DFT results

Q: What does r2SCAN meta-GGA give for LiSbO3 (space group R-3)?
A: The mean atomic volume is 11.3 Å^3/atom.
In experiments on LiSbO3 (Pnna), the volume is 10.78 Å³/atom (diffraction).

Q: What does HSE06@PBE give for Hf1 Se2(001) (space group P2_1/c) (9.9 Å thick film)?
A: The theoretical VBM–CBM gap is 1.82 eV.
Experiment gives bulk Hf1 Se2 (CdI2 type, P-3m1) a band gap of 1.13 eV (indirect, optical absorption).

Task: estimate the DFT (PBE) result for Cu1 P3 Si2 (space group P3m1).
Answer: density of electronic states g(E) within roughly 0.2 eV on either side of the Fermi level 0.345 states/eV per atom

Task: estimate the r2SCAN meta-GGA result for In substituting for Pd in SrPd2As2 (space group P4/mmm) (12.5% In).
Answer: density of electronic states g(E) within roughly 0.4 eV on either side of the Fermi level 0.296 states/eV per atom

Q: What does r2SCAN meta-GGA give for a substitutional indium impurity at the aluminum site in Al1 Au4 (space group R-3m) (substitution level 1/7)?
A: The density of electronic states g(E) within roughly 0.4 eV on either side of the Fermi level is 0.285 states/eV per atom.

Q: What does DFT (PBE) give for La1 Si1(100) (space group Cmcm) (9.2 Å thick film)?
A: The work function is 3.25 eV.

Task: estimate the r2SCAN meta-GGA result for Cd2 Mg1 Se1 Te2(010) (space group Cm) (6.7 Å thick film).
Answer: conduction band minimum below the vacuum level 3.54 eV

Q: What does HSE06@PBE give for an ultrathin sheet of Pb1 Se1 (space group Cmcm) (thickness of 2 layers)?
A: The theoretical VBM–CBM gap is 1.57 eV.
Experiment gives bulk Pb1 Se1 (Fm-3m) a band gap of 0.27 eV (approximate).

Q: What does PET-OMat-S (machine-learned potential) give for cubic AlN (space group F-43m)?
A: The ν (Hill average) is 0.229, the v_L (polycrystal) is 10.59 km/s, the polycrystalline shear wave velocity is 6.278 km/s and the Debye temperature from elastic constants is 940.4 K.
Experiment gives AlN (P63mc) a Poisson's ratio of 0.25 (ceramic, 298 K), a longitudinal speed of sound of 10.4 km/s, a transverse speed of sound of 6280 m/s (ceramic) and a Debye temperature of 1150 K (298 K).

Q: What does DFT (PBEsol) give for B1 MgS(110) (20.1 Å thick film)?
A: The ionisation energy is 5.06 eV.

Task: estimate the DFT (PBE) result for an ultrathin sheet of Ba1 Bi4 Ca3 F4 S8.
Answer: theoretical VBM–CBM gap 0.72 eV

Q: What does HSE06@PBE give for GaSe (space group P-6m2)?
A: The theoretical largest gap near E_F is 1.498 eV and the theoretical gap between the highest occupied and lowest unoccupied levels is 1.498 eV.
As measured, GaSe (P-6m2) has a band gap of 2.0 eV (300 K).

Q: What does HSE06 hybrid DFT give for a film with its surfaces parallel to the (001) planes of Ge1 O2 (film thickness ~9 Å)?
A: The conduction band minimum below the vacuum level is 5.74 eV.

Task: estimate the DFT (PBEsol) result for Ba1 Hf1 O6 Sn1 Zr1 (space group Fmm2).
Answer: mean interatomic distance between hafnium and its 6 nearest neighbouring atoms 2.081 Å

Q: What does DFT (PBEsol) give for C1 Ge1 (space group Imm2)?
A: The density of electronic states g(E) within roughly 0.4 eV on either side of the Fermi level is 0.294 states/eV per atom.

Task: estimate the SevenNet-0 (machine-learned potential) result for theta-TaN(11-20) (7.3 Å thick film).
Answer: surface energy γ 2.02 J m⁻²

Task: estimate the BLYP result for a neutral P interstitial in GaAlNP (space group P3m1) (under +0.8% of biaxial strain in the (0001) plane, 32-atom cell, from the pure elements) (remark: doubtful: it includes the strain energy of another functional's geometry).
Answer: E_f 3.20 eV

Q: What does HSE06 hybrid DFT give for Ag1 Al2 F8 Tl1 (space group I4/mmm)?
A: The theoretical VBM–CBM gap is 4.40 eV.

Q: What does PBEsol+D3(BJ) give for a substitutional sulfur impurity at the arsenic site (site 1 of 3) in Al5 As3 Ga1 P3 (space group P3m1) (dopant: S, 8.33%)?
A: The theoretical largest gap near E_F is 0.801 eV and the theoretical gap between the highest occupied and lowest unoccupied levels is 0.000 eV.

Q: What does BLYP+D3 give for Cs1 O2 Sb1(001) (space group C2/c) (9.4 Å thick film)?
A: The surface energy γ is 0.39 J m⁻².

Q: What does r2SCAN+D3(BJ) give for Al1 As1 Bi1 In1 (space group R3m)?
A: The theoretical VBM–CBM gap is 0.00 eV.

Task: estimate the DFT (PBE) result for C1 O4 Si1(010) (space group Cc) (11.7 Å thick film).
Answer: conduction band minimum below the vacuum level 5.32 eV

Task: estimate the DFT (PBEsol) result for a substitutional platinum impurity at the nickel site in C1 Ni3 (space group R-3c) (substitution level 1/24).
Answer: density of electronic states g(E) within roughly 0.4 eV on either side of the Fermi level 0.591 states/eV per atom

Q: What does Stillinger-Weber (force field) give for the (110) surface of zinc-blende GaN (space group F-43m) (9.5 Å film)?
A: The surface energy γ is 2.42 J m⁻².

Q: What does HSE06@PBE give for an ultrathin sheet of Cd1 Cl4 Zn1 (space group C2/m) (1-layer-thick film)?
A: The theoretical VBM–CBM gap is 5.52 eV.

Task: estimate the DFT (PBE) result for a substitutional arsenic impurity at the tellurium site in Mg1 Te2 Zn1 (space group P-4m2) (substitution level 1/16).
Answer: length of lattice vector a 4.449 Å, unit-cell edge length c 6.366 Å, mean dopant-site bond length (CN = 4) 2.519 Å and relative change in mean atomic volume -1.462 %

Task: estimate the DFT (PBEsol) result for Br2 K1 Tl1(11-20) (space group P-3m1) (4.5 Å thick film).
Answer: mean nearest-neighbour distance 3.074 Å, height difference between the highest and lowest nuclei in the film 2.137 Å and shortest interatomic distance d_min 3.053 Å

Task: estimate the r2SCAN meta-GGA result for the (11-20) surface of Ge3SSeTe (space group P3m1) (4.0 Å film).
Answer: conduction band minimum below the vacuum level 3.91 eV

Task: estimate the DFT (PBE) result for NaCl-type CdSe (remark: doubtful).
Answer: density of electronic states g(E) within roughly 0.2 eV on either side of the Fermi level 0.182 states/eV per atom

Q: What does rSCAN give for Sb substituting for P in SrCo2P2 (space group I4/mmm) (25% Sb)?
A: The density of electronic states g(E) within roughly 0.4 eV on either side of the Fermi level is 0.561 states/eV per atom, the spin polarization around the Fermi energy is 24.42 %, the total spin moment per cell is 2.137 Bohr magnetons and the largest on-site spin moment is 0.558 Bohr magnetons.

Q: What does DFT (PBE) give for Ti4Si3Ge (space group P2/m)?
A: The density of electronic states g(E) within roughly 0.4 eV on either side of the Fermi level is 0.581 states/eV per atom.

Task: estimate the DFT (PBE) result for a neutral Mn-on-Zn antisite in MnZnTe2 (space group P-4m2) (32-atom cell).
Answer: total spin moment per cell 5 Bohr magnetons and largest on-site spin moment 4.687 Bohr magnetons